{"formula": "BNH5F", "sg": "Cmc21, orthorhombic", "xc": "r²SCAN+D3(BJ)", "remark": "doubtful: two programs disagree under rev-vdW-DF2", "average volume per atom [A^3/atom]": 7.8}
{"formula": "lithium peroxide (LiO)", "sg": "F-43m, cubic", "xc": "TM", "average volume per atom [A^3/atom]": 10.4, "experimental value": "LiO (P63/mmc): volume 8.47 Å³/atom (diffraction)"}
{"formula": "platinum digermanide (PtGe2)", "sg": "Pnnm, orthorhombic", "xc": "TPSS", "average volume per atom [A^3/atom]": 17.9, "experimental value": "volume 17.39 Å³/atom (diffraction)"}
{"formula": "ZrTiAs2Se2", "sg": "Imm2, orthorhombic", "xc": "PET-OMAD-S (machine-learned potential)", "average volume per atom [A^3/atom]": 18.8}